First-principles data

* cubic europium(II) fluoride: r2SCAN0 calculated lowest direct bandgap 3.41 eV
* LuSi (Cmcm): HSEsol volume 19.6 Å^3/atom
* α-molybdenum trioxide (No. 62), based on the r²SCAN-rVV10 crystal structure: HISS calculated lowest direct bandgap 4.93 eV; vs measured: MoO3 (orthorhombic alpha-MoO3, Pnma): smallest direct gap = 3.2 eV (nanostructure, diffuse reflectance spectroscopy)
* rock-salt MgS (Fm-3m): r2SCANh static k value 14.4; vs measured: static permittivity = 11 (rock salt)